Calculated properties

Ti2Zn (P6_3/mmc, No. 194), on the lattice of Ti2Al
functional: LDA
density of states within about 0.2 eV of the Fermi level: 1.703 states/eV per atom
largest spin moment on one atom: 0.000 μB

A15 V3Au (Pm-3n), +1.2% biaxial strain in the (001) plane
functional: OFR2
volume: 14.2 Å³/atom
experimental value: unstrained V3Au (Pm-3m): volume = 15.57 Å³/atom (diffraction)

K3La2TbS6 (C2/m, No. 12)
functional: PBEsol
longitudinal speed of sound in a polycrystal: 4.444 km/s
transverse speed of sound in a polycrystal: 2.565 km/s
elastic Debye temperature: 281.9 K

Ti2Cd (I4/mmm, No. 139)
functional: HSE06
volume: 18.2 Å³/atom
experimental value: volume = 18.36 Å³/atom (diffraction)